Computed values

According to PET-OMat-S+D3(BJ) (machine-learned potential), Cd5HgS5Se (No. 8) (remark: without LO-TO splitting) has a highest Γ-point phonon frequency of 290 cm⁻¹.

At the DFT (PBEsol) level, actinium oxide (No. 164) ((0001) plane strained biaxially by -3%, remaining dimensions unchanged) shows an electron band mass of 0.85 m_0.

Experimentally, C2H10BN (P21/c) has a = 7.045, b = 5.837, c = 12.233 Å (single crystal, 150 K, single-crystal X-ray diffraction, on the paper's own axes). According to HSE06+D3, C2H10BN (No. 14) (at 3 GPa) has a lattice parameter a of 6.554 Å, a unit-cell edge length b of 5.340 Å, a c-axis length of 11.12 Å, a density of 1.036 g/cm3, a mean distance to the closest neighbouring atom of 1.112 Å and a distance from carbon to the closest atom in its first coordination shell of 1.083 Å.

At the PET-OMat-S (machine-learned potential) level, SrSiNbVO8 (No. 143) (remark: without LO-TO splitting) shows a highest Γ-point phonon frequency of 1010 cm⁻¹.

According to DFT (PBEsol), Cs2SnO2 (No. 2) has an average volume per atom of 27 Å³/atom.

At the r2SCAN meta-GGA level, Ni12AlSi3 (No. 123) (+1.5% strain applied along the [001] axis) shows a mean density of states in a window of roughly ±0.4 eV centred on EF of 0.733 states/eV per atom, a ΔE vs. the undeformed cell of 1.483 meV per atom and a tension-positive uniaxial stress of 3.161 GPa.

At the SevenNet-l3i5+D3(BJ) (machine-learned potential) level, C10H8ClN3 (P-1) shows a lowest optical-branch frequency at the BZ center (negative for an imaginary mode) of 29.14 cm⁻¹.

According to PET-OMat-S (machine-learned potential), MoCoIrGe (No. 216) has an average volume per atom of 14 Å³/atom.

At the PET-OMat-S (machine-learned potential) level, Zr2CoNiSi2 (C2/m) shows a GH of 95.54 GPa, a Young's modulus (Voigt–Reuss–Hill average) of 238.6 GPa, an isotropic Poisson ratio (VRH) of 0.249, a longitudinal sound speed in the polycrystalline material of 6.577 km/s, an isotropic aggregate VS of 3.803 km/s and a θD^el of 510.5 K.

At the r2SCAN meta-GGA level, AlMnPd6 (No. 123) (remark: without LO-TO splitting) shows a highest Γ-point phonon frequency of 230 cm⁻¹.

According to optB88-vdW, AlAsSiS (No. 156) ((0001) plane strained biaxially by +1%, remaining dimensions unchanged) has an electron band mass of 0.58 m_0.

At the DFT-LDA level, Mn2Ti2CSi2 (No. 139) shows a total magnetic moment per atom of 0.2 μ_B/atom.

At the r2SCAN meta-GGA level, PtPd5As (No. 123) ((001)-plane biaxial strain: -0.75%) shows a mean density of states in a window of roughly ±0.2 eV centred on EF of 0.593 states/eV per atom, a ΔE vs. the undeformed cell of 1.286 meV per atom and a mean in-plane stress (negative in compression) of -1.674 GPa.

At the r2SCAN meta-GGA level, RuNiPtIn (No. 216) shows a mean density of states in a window of roughly ±0.2 eV centred on EF of 0.589 states/eV per atom, an average electron speed at the Fermi level of 3.900 10⁵ m/s, a DOS spin polarization near EF of -28.62 % and a maximum local spin moment of 1.490 μB.

According to r2SCAN meta-GGA, MgLa2CoCd (No. 123) has a ΔEf of -0.1 eV per atom.

At the DFT (PBEsol) level, Sr2Au3AlGe4 (No. 115) shows an average volume per atom of 21 Å³/atom.

According to DFT (PBEsol), Ga2B2As3Sb (P3m1) (-1% biaxial strain in the (10-10) plane) has a calculated band gap of 0.0 eV.

According to PET-OMAD-S (machine-learned potential), ordered In0.5Al3.5NP3 (No. 25) (+1.2% strain applied along the [010] axis) has an average volume per atom of 18 Å³/atom.

According to DFT (PBEsol), MnFe2Ga (No. 123) (remark: not the ground state) has a total magnetic moment per atom of 1.2 μ_B/atom.

According to DFT (PBEsol), Mn2Fe3Co2Pt (No. 12) (+1.2% strain applied along the [001] axis) has a mean density of states in a window of roughly ±0.2 eV centred on EF of 0.636 states/eV per atom, a DOS spin polarization near EF of 25.94 %, a maximum local spin moment of 2.975 μB, a ΔE vs. the undeformed cell of 0.777 meV per atom and a tension-positive uniaxial stress of 1.833 GPa.

According to PET-OMAD-S (machine-learned potential), Ta3WS6 (No. 146) has a c44 of 134.3 GPa, an isotropic Poisson ratio (VRH) of 0.271, a longitudinal sound speed in the polycrystalline material of 5.373 km/s, an isotropic aggregate VS of 3.012 km/s and a θD^el of 388.2 K.

At the PET-OMAD-S (machine-learned potential) level, Ca2CdTe3 (No. 71) (remark: without LO-TO splitting) shows a highest Γ-point phonon frequency of 181 cm⁻¹.

According to r2SCAN meta-GGA, tetragonal zircon BiVO4 (I41/amd) (-1.6% biaxial strain in the (100) plane) has a hole conductivity effective mass (directional harmonic mean) of 0.713 m_0, a ΔE vs. the undeformed cell of 7.552 meV per atom and a mean in-plane stress (negative in compression) of -5.158 GPa.

According to MS-PBEl, LaScGeN2O2 (No. 156) has an average volume per atom of 16 Å³/atom.

At the r2SCAN meta-GGA level, VMoB2 (Pm) shows an average volume per atom of 10 Å³/atom.

At the DFT (PBEsol) level, DyPtSb (No. 119) shows a lattice parameter a of 4.620 Å, a c-axis length of 6.558 Å, a density of 11.37 g/cm3, a mean distance to the closest neighbouring atom of 2.833 Å, a distance from dysprosium to the closest atom in its first coordination shell of 2.833 Å and a largest Dy–ligand distance in the first coordination shell of 2.833 Å.

At the r2SCAN meta-GGA level, Hf5Sb4 (I4/m) shows a density of 10.10 g/cm3, a mean distance to the closest neighbouring atom of 2.914 Å, a lattice parameter a of 10.92 Å and a mean distance between the Hf site and its first-shell neighbors of 3.104 Å.

When PdSe (P42/mbc) is measured, the volume is 19.50 Å³/atom (153 K, diffraction). At the rVV10 level, palladium(II) selenide (No. 225) shows an average volume per atom of 19 Å³/atom.

At the HSE06+D3 level, C10H3Br2Cl2IN2 (P1) (at 2 GPa) shows a calculated band gap of 3.9 eV.

At the DFT (PBEsol) level, Hf4Nb4Mo (No. 139) (+1.2% strain applied along the [100] axis) shows a mean density of states in a window of roughly ±0.2 eV centred on EF of 1.458 states/eV per atom, a ΔE vs. the undeformed cell of 1.132 meV per atom and a tension-positive uniaxial stress of 1.786 GPa.

According to r2SCAN meta-GGA, ScTi2VO6 (No. 146) (R3 configuration, 100% heteroatomic pairs) has a lattice parameter a of 5.161 Å, a c-axis length of 14.03 Å, a density of 4.427 g/cm3 and a mean distance to the closest neighbouring atom of 1.982 Å.

At the DFT-LDA level, Al2Bi2Se5 (No. 164) (in the unit cell of In2Bi2Se5) shows a mean density of states in a window of roughly ±0.2 eV centred on EF of 0.299 states/eV per atom.